Simulation summary

CsGaTiO₄ [Cm]; r2SCAN; average volume per atom: 18.9 Å^3/atom
Pd₅Ag₂Bi [I4/mmm]; r2SCAN; average volume per atom: 16.6 Å^3/atom
Li₃LaBi₂ [P3̄m1]; r2SCAN; average volume per atom: 24.6 Å^3/atom [experiment: volume 24.06 Å³/atom (200 K, diffraction)]
MgB [Fmmm]; r2SCAN; average volume per atom: 12.7 Å^3/atom
CoAl4 [Cmmm]; r2SCAN; average volume per atom: 14.9 Å^3/atom
CoAu₈ [I4/mmm]; r2SCAN; average volume per atom: 17.0 Å^3/atom
Cs₂PbV₂O₇ [R3̄m]; r2SCAN; average volume per atom: 22.0 Å^3/atom
Li₃Tc₂O₆ [C2/m]; r2SCAN; average volume per atom: 9.6 Å^3/atom
CaYSn₂ [Pmc2₁]; r2SCAN; average volume per atom: 28.6 Å^3/atom
LaFe2Ga3 [Cmcm]; r2SCAN; average volume per atom: 17.8 Å^3/atom
BaLaTcN4 [P21/m]; r2SCAN; average volume per atom: 18.5 Å^3/atom
CaNi₂(P₂O₇)₂ [P1]; r2SCAN+U; average volume per atom: 11.8 Å^3/atom
YCoGeH [P4/nmm]; r2SCAN; average volume per atom: 14.0 Å^3/atom
BaSr2AsN [P4/mmm]; r2SCAN+rVV10; average volume per atom: 27.9 Å^3/atom
YSbS [P4/nmm]; r2SCAN; average volume per atom: 23.9 Å^3/atom
CaZn₂Al₆ [P4/mmm]; r2SCAN; average volume per atom: 17.7 Å^3/atom